Formula; Space group; System; Functional; Remark; Result; experiment
LiPd2Bi; Fm-3m; -; DFT (r2SCAN); -; net magnetic moment μ 0.00 μ_B/atom; -
GdRhTe(210); F-43m; -; r²SCAN+rVV10; -; surface energy σ 1.26 J/m^2; -
SrCa3V4O12; Pm; -; r²SCAN+U; -; "largest atomic magnetic moment 0.75 Bohr magnetons; magnetic polarization J 0.00 T; energy advantage of parallel spin alignment over the best alternative arrangement -35 meV per magnetic atom"; -
Gd4Co3Ga16; P4/mmm; -; DFT (r2SCAN); -; "G 66 GPa; tensile modulus 161 GPa"; -
C54-titanium disilicide; -; point defect Co_i; DFT (r2SCAN); -; "binding energy for single-Co insertion -0.70 eV; lattice volume expansion due to a single cobalt interstitial 15.8 Å3; M_tot(host cell + one Co atom) − M_tot(host cell) 0.00 Bohr magnetons"; -
Mn3Ru(110); Cmcm; -; DFT (r2SCAN); -; surface energy σ 2.29 J/m^2; -
Na2Mg(CO3)2; R-3; -; hybrid DFT (HSE06); -; calculated smallest direct gap 6.73 eV; -
W2Al(001); I4/mmm; slab: large; the study of adsorption in BEEF-vdW (on RPBE's structures); -; BEEF-vdW error estimate for E_ads(H) 0.12 eV; -
Mn6Ni16As7; Fm-3m; -; DFT (r2SCAN); the magnetic order is undecided; net magnetic moment μ 0.89 μ_B/atom; -
hexagonal Laves phase HoOs2; -; -; DFT (r2SCAN); -; "density ρ 17.10 g cm⁻³; energy above the convex hull of competing phases -228 meV/atom; Fermi-level density of states 1.01 per eV per atom"; -
Bi3O2Se3; I4/mmm; -; r²SCAN+rVV10; -; "density ρ 8.24 g cm⁻³; energy above the convex hull of competing phases 39 meV/atom; crystal binding energy relative to isolated atoms 3.48 eV per atom"; -
Mg2AsN3; Imm2; -; DFT (r2SCAN); -; volume 12.1 Å^3/atom; -
MgHfN2; R-3m; -; DFT (r2SCAN); -; formation energy -1.67 eV per atom; -
Zn3P2S8; C2; -; DFT (r2SCAN); -; volume 22.4 Å^3/atom; Zn3P2S8 (P-4n2): volume 21.31 Å³/atom (diffraction)
Sc3Te2Se2; C2/m; face: (3 1 -1); DFT (r2SCAN); -; "E_surf of the energetically most favourable (31−1) termination 0.38 J/m^2; electron work function ϕ of the (31−1) facet in its energetically favoured termination 3.99 eV"; -
Y2RhGa8(113); P4/mmm; -; DFT (r2SCAN); -; E_vac − EF 4.18 eV; -
Pb2MgO3(103); Pnma; -; DFT (r2SCAN); -; surface energy σ 0.42 J/m^2; -
Ra4GeSiS8; Pmc21; point defect Rb_Ra; the study of a defect (r²SCAN+rVV10, along one configuration coordinate); -; "FWHM of the defect emission band at 300 K 0.52 eV; total Huang-Rhys (HR) factor of the defect centre 26.9"; -
SrIrO3; Cmcm; -; DFT (r2SCAN); -; "density ρ 8.86 g cm⁻³; energy above the convex hull of competing phases -13 meV/atom; crystal binding energy relative to isolated atoms 5.33 eV per atom; Fermi-level density of states 0.27 per eV per atom"; -
PtTe; R-3m; -; r²SCAN+rVV10; -; "density ρ 11.69 g cm⁻³; energy above the convex hull of competing phases -8 meV/atom; crystal binding energy relative to isolated atoms 4.68 eV per atom; Fermi-level density of states 0.44 per eV per atom"; -
Sc3MgPt2; Pmc21; -; DFT (r2SCAN); -; bulk modulus K 92 GPa; -
Ta3Al; Cmcm; -; DFT (LDA); -; volume 16.6 Å^3/atom; -
K2TeO4 (dipotassium tellurate); I4/mmm; -; r²SCAN, harmonic; -; "min. optical phonon freq. at Γ (DFT-r2SCAN, neg. if imag.) 137 cm⁻¹; max. phonon frequency at q = 0 (r2SCAN, without NAC) 728 cm⁻¹; lowest cell-doubling phonon frequency (r2SCAN, negative if imaginary) -57 cm⁻¹; largest-magnitude imaginary frequency in the r2SCAN phonon spectrum (shown as negative, 0 if none) -57 cm⁻¹; max. phonon freq. (r2SCAN) 795 cm⁻¹"; -
ordered Mg0.75Cd0.25Se; P-43m; -; r²SCAN+rVV10; -; "donor level depth EC − ED (hydrogenic model) 55.0 meV; orbit radius of a donor electron in the hydrogenic model 18.1 Å; static dielectric constant for point-charge screening 7.3"; -
HgCdTe2; I-42d; -; r²SCAN+rVV10; -; calculated VBM–CBM gap 0.34 eV; -
Zn2Si2SbAs3; C2; point defect Ge_Sb; a hydrogen-like model (on r²SCAN's band mass); a hydrogen-like estimate; "acceptor transition level relative to the valence band maximum 0.02 eV; min(ET − EV, EC − ET) for the deepest defect level 0.02 eV"; -
MgAl10O16(11-1); Cm; -; DFT (r2SCAN); -; surface energy σ 1.31 J/m^2; -
TiS3; P21/m; interstitial N; r²SCAN+rVV10, against HSE06's band edges; -; "depth of the donor charge transition level from the CBM 0.73 eV; acceptor transition level relative to the valence band maximum 0.56 eV; min(ET − EV, EC − ET) for the deepest defect level 0.52 eV"; -
CrAg20Au15; Pmm2; -; DFT (r2SCAN); -; "G 31 GPa; tensile modulus 85 GPa"; -
chalcopyrite CuGaS2; I-42d; (101) surface; r²SCAN+rVV10; -; surface energy σ 0.75 J/m^2; -
CrB-type niobium monoboride; -; dilute limit of Lu doping; DFT (r2SCAN); -; "ΔH_sol(Lu on Nb site) 0.34 eV; solution energy of Lu on the Nb site at saturation 0.76 eV; ΔV per Lu-for-Nb substitution 4.7 Å3; Eb(Lu_Nb–vacancy) -0.02 eV"; -
Pb2SiSe4; P21/c; -; hybrid DFT (HSE06); -; calculated VBM–CBM gap 2.19 eV; -